[HSE06 hybrid DFT] Th2TiWN6 (space group R3): calculated min. direct gap = 2.58 eV
[r²SCAN+rVV10] MgSiTeO5 (space group C2/c): calculated min. direct gap = 4.64 eV
[r²SCAN+U] MnGa3O6 (space group P-1): calculated min. direct gap = 1.86 eV
[r²SCAN+rVV10] Sr6Sn2NF (space group Fm-3m): calculated min. direct gap = 0.17 eV
[r2SCAN meta-GGA] ScIn3O6 (space group P-1): calculated min. direct gap = 2.27 eV
[r²SCAN+U] ZnNiZrO5 (space group P2/c): calculated min. direct gap = 1.04 eV
[r²SCAN+rVV10] CdAl3Sb5 (space group P2_1): calculated min. direct gap = 1.19 eV
[r²SCAN+rVV10] Mg2Cr2S5 (space group C2/m): calculated min. direct gap = 1.76 eV
[HSE06 hybrid DFT] alpha-WO3 (space group P4/ncc): calculated min. direct gap = 2.41 eV, calculated SOC-corrected band gap = 2.37 eV; vs experiment: WO3 (P21/c): smallest direct gap = 3.5 eV (direct optical gap, photoelectrochemical), band gap = 2.75 eV (crystalline)
[r2SCAN meta-GGA] La3O4 (space group C2/m): calculated min. direct gap = 0.77 eV
[HSE06 hybrid DFT] NaCaSb (space group Pnma): calculated min. direct gap = 1.84 eV
[HSE06 hybrid DFT] TeSe (space group P1): calculated min. direct gap = 1.09 eV; vs experiment: Se0.5Te0.5 (alloy, P3121): optical gap = 0.75 eV (approximate, nominal composition, optical absorption)
[HSE06 hybrid DFT] Fe3VO6 (space group Pna2_1): calculated min. direct gap = 1.66 eV
[HSE06 hybrid DFT] SrY2F8 (space group C2/m): calculated min. direct gap = 9.50 eV
[r²SCAN+rVV10] NiAs-type MgTe: calculated min. direct gap = 2.79 eV; vs experiment: MgTe (F-43m): band gap = 3.5 eV (quoted in the Experimental column of Table 1)
[r²SCAN+U+rVV10] FeSeF7 (space group P2_1/c): calculated min. direct gap = 3.94 eV